DFT results

| compound | symmetry | case | theory | remark | result | experiment |
|---|---|---|---|---|---|---|
| InAlN2 | I-42d | (110) surface, 4.9 Å film | DFT-LDA | - | ionization potential (IP) 5.30 eV | - |
| Li3In | I4/mmm | neutral Li vacancy (V_Li) (site 1 of 2), 32 atoms/cell | r²SCAN | - | DOS within ~0.4 eV of EF 0.369 states/eV per atom | - |
| 3C-gallium phosphide | - | - | PET-MAD-S 1.6 (machine-learned potential) | - | formation energy from the elements -0.52 eV/atom | formation enthalpy = -100.4 kJ/mol (zincblende, 298.15 K) |
| Ga2AlP2As | Cm | neutral Ga vacancy (V_Ga) (next to 2 As and 2 P), 36-atom cell, μi = μi(pure element) | PET-OMAD-S+D3(BJ) (machine-learned potential) | - | energy of formation 3.79 eV | - |
| wurtzite zinc sulfide | - | (10-10) surface, thickness t = 16.4 Å | HSE06@PBE | - | theoretical band gap 3.47 eV | bulk ZnS (2H, P63mc): band gap = 3.91 eV (2 K, gap at Gamma) |
| SiGe2N4 | Imma | - | GGA-PBE | - | ΔH_mix relative to Si3N4 (Fd-3m) and Ge3N4 (Fd-3m) -5.269 meV per atom | - |
| ilmenite potassium metaantimonate | - | Sn incorporated on the Sb sublattice (Sn_Sb), 1/8 substitution | GGA-PBE | - | cell spin magnetic moment 1 μ_B; largest local magnetic moment (spin contribution) 0.116 μ_B | - |
| hafnium oxide | Pca21 | - | GGA-PBE | - | theoretical Eg^dir 4.670 eV | HfO2 (monoclinic, P21/c): smallest direct gap = 5.61 eV (powder, 300 K, diffuse reflectance) |
| Ca2MgCdF8 | Pmm2 | - | GGA-PBE | - | density 3.932 g cm⁻³; average nearest-neighbor distance 2.265 angstrom; lattice parameter a 3.837 angstrom; b 5.393 angstrom; c-axis length 7.528 angstrom; mean Cd–neighbor distance (8 nearest neighbors) 2.360 angstrom | - |
| antifluorite potassium sulfide | - | (111) surface, thickness t = 8.6 Å | LAK | doubtful: it includes the strain energy of another functional's geometry | surface energy per unit area 0.23 J/m² | - |
| C15 NaPt2 | Fd-3m | neutral O interstitial, 24-atom cell | r²SCAN | - | maximum host-atom displacement 0.242 angstrom | - |
| K2Ba3Sr2Ca | R3m | - | DFT-LDA | doubtful: it includes the strain energy of another functional's geometry | ΔH_mix relative to K2Ba3Sr3 (R3m) and K2Ba3Ca3 (R3m) 6.568 meV per atom | - |